Simulation summary

Calculations on TaNbPd in P4/nmm, #129 with DFT-r2SCAN yield a volume of 16.9 Å³/atom.
Calculations on Mn2IrAl in Pnma, #62 with DFT-r2SCAN yield a volume of 14.0 Å³/atom.
Calculations on Fe2In2Th4AsPO10 in P4mm with DFT-r2SCAN yield a volume of 16.2 Å³/atom.
With DFT-r2SCAN, we obtain for Ba3ZnP3 in Cmce, #64 (spin polarization neglected) a volume of 30.6 Å³/atom.
Calculations on LaYNi2Te5 in P4mm with r2SCAN+rVV10 yield a volume of 26.0 Å³/atom.
Calculations on Sc2B4O9 in Pc, #7 (spin polarization neglected) with DFT-r2SCAN yield a volume of 9.2 Å³/atom.
With r2SCAN+rVV10, we obtain for Ni(SCN)2 in C2/m a volume of 15.6 Å³/atom. As measured, it has a volume of 15.96 Å³/atom (2 K, diffraction).
With vdW-DF-cx, we obtain for Rb4Pd2O(AsO4)2 in P42/m, #84 a volume of 17.9 Å³/atom.
Calculations on ordered Ba0.4Sr0.6O in R-3m, #166 with DFT-r2SCAN yield a volume of 18.8 Å³/atom.
Calculations on LiNbVMoB6 in Pnma, #62 with DFT-r2SCAN yield a volume of 9.1 Å³/atom.
Calculations on CaFe2As2 in I4/mmm with DFT-r2SCAN yield a volume of 18.6 Å³/atom.
With DFT-r2SCAN, we obtain for Be3WN4 in P-43m, #215 a volume of 8.9 Å³/atom.
Calculations on ZrTi2N3 in Immm, #71 with DFT-r2SCAN yield a volume of 10.4 Å³/atom.
With r2SCAN+rVV10, we obtain for Zn3AlSb3 in Pmn21, #31 a volume of 25.5 Å³/atom.
Calculations on BiCrGeO5 in C2/c, #15 with r2SCAN+U+rVV10 yield a volume of 12.2 Å³/atom.
Calculations on Ge5C2F2 in P1, #1 with r2SCAN+rVV10 yield a volume of 17.3 Å³/atom.
Calculations on Al9P in Cmcm, #63 with DFT-r2SCAN yield a volume of 17.5 Å³/atom.
Calculations on YAl4N5 in Pmn21, #31 with DFT-r2SCAN yield a volume of 11.4 Å³/atom.
Calculations on ScRuMoO6 in C2, #5 with DFT-r2SCAN yield a volume of 11.2 Å³/atom.
Calculations on CuPd2F6 in P21/c with DFT-r2SCAN yield a volume of 13.0 Å³/atom.
With r2SCAN+U, we obtain for NiWSiO6 in P1, #1 a volume of 11.5 Å³/atom.
With DFT-r2SCAN, we obtain for MnInO3 in P63cm a volume of 11.5 Å³/atom.
With DFT-r2SCAN, we obtain for Fe3CrO8 in Cmmm, #65 a volume of 9.6 Å³/atom.
Calculations on Ag5TiS4 in P2/c, #13 with r2SCAN+rVV10 yield a volume of 19.2 Å³/atom.
With DFT-r2SCAN, we obtain for Nb12Mn3Sn in Fm-3, #202 a volume of 17.6 Å³/atom.
Calculations on Ti4MnInGaAl in Pmmm, #47 with DFT-r2SCAN yield a volume of 16.8 Å³/atom.
Calculations on Ga3S7 in Cc, #9 with r2SCAN+rVV10 yield a volume of 23.4 Å³/atom.
With DFT-r2SCAN, we obtain for ReCoCu2AuGe in Cm, #8 a volume of 13.8 Å³/atom.
With DFT-r2SCAN, we obtain for Li12La3As7 in P1, #1 a volume of 18.7 Å³/atom.
With r2SCAN+rVV10, we obtain for AlSn2Bi in P3m1 a volume of 33.5 Å³/atom.
With r2SCAN+U, we obtain for Tm2CuO4 in I4/mmm a volume of 11.7 Å³/atom.
Calculations on CdNiO2 in Fd-3m with r2SCAN+U yield a volume of 11.0 Å³/atom.